Mg2MnH7 (C2/c) / PBE / total magnetic moment per atom: 0.00 μB/atom
ordered Mg0.5Zn0.5Te (Pna21) / HSE06 / calculated E_g (direct): 2.84 eV
cinnabar mercury telluride, species: Pt, start: crystal / r2SCAN+D4 / weight gain in the first step of platinum uptake: 49.5 %
TaI3Br2 (P63/mmc) / optB86b-vdW / lattice energy U_L: 105.0 kJ mol⁻¹
LiTiTe2 (P-3m1) / r2SCAN (remark: the magnetic order is undecided) / total magnetic moment per atom: 0.25 μB/atom
K2Pt3S4 (Fddd) / PBEsol / total magnetic moment per atom: 0.00 μB/atom
Fe2OsAs6 (Pnnm) / HSE06 / calculated band gap: 1.27 eV
CaGeB3 (P2/m) / PBE / calculated density: 3.56 g/cc / cohesive energy per atom: 5.26 eV/atom / D(E_F): 0.13 per eV per atom
lithium manganese(III) oxide (C2/c) / r2SCAN+U / maximum atomic magnetic moment μ_max: 3.31 Bohr magnetons / magnetization: 0.00 T / E(lowest non-FM order) − E(FM): -25.1 meV per magnetic atom [experimental value: LiMnO2 (Pmmn): ordered moment 3.69 μB (for Mn, at 11 K, by neutron diffraction, on a powder)]
VBrCl2 (P-1) / r2SCAN+U / volume per atom: 26.2 A^3/atom
FeMo(SO4)3 (R-3) / r2SCAN / calculated E_g (direct): 0.26 eV
LuCu5S4 (P21/m) / HSE06 / calculated E_g (direct): 1.09 eV